Simulation summary

Mn2VAl in Fm-3m, (100) surface by r2SCAN => γ$_{surf}$ 1.93 J/m²
Ge1 S4 Zn2 in I$\bar{4}$2m, no. 121 by r2SCAN => ρ$_{calc}$ 3.70 g/cm3, decomposition energy (negative if stable) 7 meV atom⁻¹, cohesive energy of the solid 3.37 eV per atom
eta-MgZn2 in P63/mmc, (11-22) surface by r2SCAN => γ$_{surf}$ 1.00 J/m²
C1 Ga1 Hf1 Nb1 in P6$_{3}$mc, no. 186 by r2SCAN => compression modulus 171 GPa
C4 N1 Ti8 in R$\bar{3}$m, no. 166 by r2SCAN => formation energy from the elements -1.02 eV per atom
Cd2 Mg1 S1 Te2(010) surface in Imm2, no. 44 by r2SCAN+rVV10 => γ$_{surf}$ 0.45 J/m²
LaBiO3 in R3c, Bi vacancy by the study of a defect (r2SCAN, against HSE06's band edges) => defect formation enthalpy at mid-gap E$_{F}$ under the growth conditions most favourable to the defect -0.23 eV
Na1 S3 Tl1 in Cm, no. 8 by r2SCAN+rVV10 => net magnetization 0.00 Bohr magnetons per atom
As1 Cs1 Eu1 Te3(111) surface in P2$_{1}$/c, no. 14 by r2SCAN+rVV10 => γ$_{surf}$ 0.31 J/m²
In1 Sn1 Te2 in R$\bar{3}$m, no. 166 by r2SCAN => volume per atom 31.2 Å3/atom
SbSe in P-3m1 by r2SCAN+D4 => compression modulus 32 GPa
Co2 Fe1 Pb1 in Fm$\bar{3}$m, no. 225 by r2SCAN => maximum local magnetic moment 3.19 Bohr magnetons, saturation magnetization 1.25 T, magnitude of the spin polarisation P at the Fermi energy 99 %, magnetic energy difference ΔE = E$_{other}$ − E$_{FM}$ (lowest-energy other order) 129 meV per magnetic atom
CdZnS2 in P-4m2, Na on Cd's site by the study of a defect (r2SCAN, against HSE06's band edges, with one trapped carrier's self-interaction removed) => defect formation enthalpy at mid-gap E$_{F}$ under the growth conditions most favourable to the defect 0.49 eV
Mn3 Zn5 in Cmmm, no. 65 by r2SCAN => ρ$_{calc}$ 7.23 g/cm3, decomposition energy (negative if stable) 23 meV atom⁻¹, cohesive energy of the solid 2.21 eV per atom, electronic density of states at the Fermi level N(E$_{F}$) 0.40 per eV per atom
Ga$_{2}$Se$_{3}$ (gallium sesquiselenide) in R$\bar{3}$m, no. 166 by r2SCAN+D4 => volume per atom 21.8 Å3/atom [lab value: Ga2Se3 (Cc): volume 24.56 Å³/atom (diffraction)]
N3 Sc2 Zr1 in C2/m, no. 12 by r2SCAN => compression modulus 229 GPa
N8 Ra1 Sr1 Ta4 in P$\bar{3}$1m, no. 162 by r2SCAN => formation energy from the elements -1.34 eV per atom
Ba7 Bi1 O32 W8 in P1, no. 1 by B3LYP (remark: the magnetic order is undecided) => net magnetization 0.02 Bohr magnetons per atom
Al1 In1 Se4 Sr1 in P4/nbm, no. 125 by HSE06 => calculated smallest valence-to-conduction band separation at the same k-point 2.81 eV, calculated fundamental gap including spin–orbit effects 2.35 eV
Y2Mg2Os in I4/mmm by r2SCAN+rVV10 => calculated E$_{g}$ 0.00 eV
Ba1 Ir1 Zn2 in Cmcm, no. 63 by r2SCAN => net magnetization 0.00 Bohr magnetons per atom
Se3 Sn4 Te1 in Pm, no. 6 by DD-r2SCANH with spin-orbit coupling => calculated E$_{g}$ 0.82 eV
Cu1 Pd1 Se2 in C2/m, no. 12 by r2SCAN+rVV10 => volume per atom 19.5 Å3/atom
hexagonal magnesium boronitride by DD-r2SCANH => calculated E$_{g}$ 3.53 eV
Ni1 S3 Th4 in I4/mmm, no. 139 by r2SCAN+rVV10 => compression modulus 113 GPa
Pt10 Zr7 in Cmce, no. 64, C at an interstitial site (C$_\text{i}$) by r2SCAN => binding energy of a single interstitial C atom -1.35 eV, ΔV on adding one C atom 6.4 Å3, total magnetic moment of the cell with one extra C atom relative to the pristine cell 0.00 Bohr magnetons
BiCuS2 in Pnma by r2SCAN+rVV10 => shear modulus G 27 GPa, Young's modulus (Y) 70 GPa
As1 Sb2 Se2 in C2/m, no. 12 by HSE06 => calculated smallest valence-to-conduction band separation at the same k-point 0.56 eV
Ca3Cu3Ga8 in Immm, (012) surface by r2SCAN => γ$_{surf}$ 1.02 J/m²
Ag8 Se1 in I4/mmm, no. 139 by r2SCAN+rVV10 => ρ$_{calc}$ 9.97 g/cm3, decomposition energy (negative if stable) 36 meV atom⁻¹, cohesive energy of the solid 3.12 eV per atom, electronic density of states at the Fermi level N(E$_{F}$) 0.22 per eV per atom
AgMgInSe3 in Cm by NEVPT2 => position of the ⁴A_2(⁴F) → ⁴T_1(⁴F) band of Co²⁺ 0.736 eV, energy of the ⁴T_1(⁴P) absorption band of Co²⁺ 2.30 eV
TaB (tantalum monoboride) in Cmcm, no. 63, (111) surface plane by BEEF-vdW, on RPBE's structures => adsorption energy ΔE_O calculated with the BEEF-vdW functional -1.63 eV